Calculated properties

compound & space group & system & functional & remark & result & experiment \\
\hline
Ru$_2$FeAl & Fm-3m & spins up-up-down-down & DFT-PBEsol & - & maximum spin magnetic moment on a single atom 2.598 μ_B; density of electronic states g(E) within roughly 0.4 eV on either side of the Fermi level 0.866 states/eV per atom & - \\
PbFe$_4$As$_{10}$O$_{22}$ & P-1 & -0.5% biaxial strain in the (001) plane & HISS & not the ground state & maximum spin magnetic moment on a single atom 4.271 μ_B & - \\
C4H12CuN2O4 & P21/c & at 1 GPa & optB86b-vdW+U & - & maximum spin magnetic moment on a single atom 0.678 μ_B & - \\
LiCoCl$_3$ & Cmc2$_1$ & spins ferromagnetic & r²SCAN+rVV10 & - & maximum spin magnetic moment on a single atom 2.577 μ_B & - \\
manganese metagermanate (MnGeO$_3$) & Cmcm & - & DFT-HSE06 & not the ground state & maximum spin magnetic moment on a single atom 4.589 μ_B & MnGeO3 (orthopyroxene (enstatite type), Pbca): ordered moment 4.37 μB (for Mn, 1.1 K, first Mn sublattice, neutron diffraction) \\
rhombohedral chromic chloride & R-3 & - & MS2 & - & maximum spin magnetic moment on a single atom 2.871 μ_B & ordered moment 2.86 μB (single crystal, for Cr, 5.5 K, single-crystal neutron diffraction) \\
CrRh$_2$Se$_4$ & C2/m & spins parallel & TM & - & maximum spin magnetic moment on a single atom 2.861 μ_B & - \\
Fe$_6$Ga$_2$N & P4/mmm & +2.4% biaxial strain in the (001) plane, other dimensions held & DFT-HSE06 & - & maximum spin magnetic moment on a single atom 2.898 μ_B & - \\
CdLa$_2$MnO$_6$ & R-3 & on the lattice of MgLa2MnO6 & r²SCAN+rVV10 & - & maximum spin magnetic moment on a single atom 2.532 μ_B; orbital moment of the most magnetic element -0.020 μ_B & - \\
C$_{16}$H$_{24}$Cl$_4$CuN$_2$ & C2 & - & N12 & - & maximum spin magnetic moment on a single atom 0.453 μ_B & - \\
manganese fluorotitanate (MnTiF$_6$) & P-1 & -2% biaxial strain in the (010) plane & DFT-r2SCAN & - & maximum spin magnetic moment on a single atom 4.373 μ_B; ΔE vs. the undeformed cell 1.941 meV atom⁻¹; mean in-plane stress σ$_∥$ (positive = tensile) -1.229 GPa & - \\
CrBr2 & Cmc21 & - & DFT-r2SCAN & not the ground state & maximum spin magnetic moment on a single atom 3.519 μ_B & - \\
U3ReO12 & Im-3m & +2.25% biaxial strain in the (110) plane & DFT-r2SCAN & doubtful: the cells may be in different spin or electronic states, so their differences needn't come from the stated change & maximum spin magnetic moment on a single atom 0.885 μ_B; ΔE vs. the undeformed cell -0.439 meV atom⁻¹ & - \\
DyRbSe$_2$ & R-3m & - & DFT-HSE06 & - & maximum spin magnetic moment on a single atom 4.881 μ_B & - \\
CsRbMnF5 & Pmmm & - & vdW-DF2 & - & maximum spin magnetic moment on a single atom 3.597 μ_B & - \\
Cr$_3$Pd & Pm-3n & on the lattice of V3Pd & AM05 & - & maximum spin magnetic moment on a single atom 0.003 μ_B & - \\